First-principles data

ordered Cd0.75Zn0.25Se (space group P-43m, cubic), In substituting for Zn (InZn), 1 in 4 by GGA-PBEsol -> substitution energy 0.87 eV
ordered In0.5Ga0.5S0.5Se0.5 (space group R3m, rhombohedral), freestanding sheet, 1 layer by PET-OMAD-S+D3(BJ) (machine-learned potential) -> cleaving energy 0.47 J/m²
Pt2Se3Te (space group P3m1) by PW91 -> calculated energy band gap 0.00 eV
ordered Cs0.5Rb0.5SbO3 (space group Fm-3m, cubic) by GGA-PBEsol (remark: doubtful) -> D(E) averaged from about 0.4 eV below to about 0.4 eV above E_F 0.160 states/eV per atom
MoSSe (space group P-3m1), sheet, 2 layers by LDA (VWN) -> calculated energy band gap 1.17 eV [observed: MoSSe (Janus 1H monolayer, P3m1): optical gap 1.75 eV (monolayer, 77 K, photoluminescence)]
C54 TiSi2 (space group Fddd, orthorhombic), (001) surface, 4.3 Å film by LDA (remark: doubtful: it includes the strain energy of another functional's geometry) -> surface energy γ 2.12 J/m²
Na2PtC2 (space group P-3m1, trigonal), (11-20) surface, 4.5 Å film by GGA-PBE -> E_vac − E_VBM 2.98 eV
WMoTe4 (space group Pmn21) by PBE+D3(BJ) -> unit-cell edge length a 3.485 Å, length of lattice vector b 6.293 Å, c-axis lattice parameter 13.41 Å, crystallographic density D_x 8.923 g/cm^3, mean nearest-neighbor separation 2.738 Å, average distance between Mo and its 8 nearest neighbours 2.780 Å